First-principles data

GeI2 (space group #227), start: r²SCAN / G₀W₀@r2SCAN / smallest direct energy gap from single-shot GW with r²SCAN orbitals and eigenvalues: 3.34 eV / lowest direct bandgap relative to the fundamental bandgap (one-shot GW from r2SCAN): 0.13 eV; vs experiment: GeI2 (P-3m1): band gap = 2.59 eV (optical measurement)
Cl3Ti (space group #167) / rev-vdW-DF2 / maximum local magnetic moment: 0.82 Bohr magnetons / μ_0M_s: 0.13 T / spin polarization ratio at the Fermi energy (absolute value): 100 % / energy change from FM to the most stable non-FM ordering: 36 meV per magnetic atom
B2P4Ta3W3 (space group #38), nonmagnetic calculation / GGA-PBE / crystal density: 12.47 g/cm³ / cohesive energy (E_coh): 6.94 eV per atom / DOS(E_F): 0.40 per eV per atom
Br2ClPbTl (space group #63) / r2SCAN+rVV10 / magnetization M: 0.0 μB per atom
Cs4Rb2Np2O9 (space group R-3m) / r²SCAN / calculated E_gap: 1.8 eV
Na4NpO5 (space group I4/m) / r²SCAN / formation enthalpy: -2.4 eV per atom; vs experiment: formation enthalpy = -2300 kJ/mol (298.15 K, solution calorimetry)
B4PS3 (space group #10) / HSE / magnetization M: 0.0 μB per atom
CuLaO4Sr (space group #107) / r²SCAN / crystal density: 6.41 g/cm³ / cohesive energy (E_coh): 5.50 eV per atom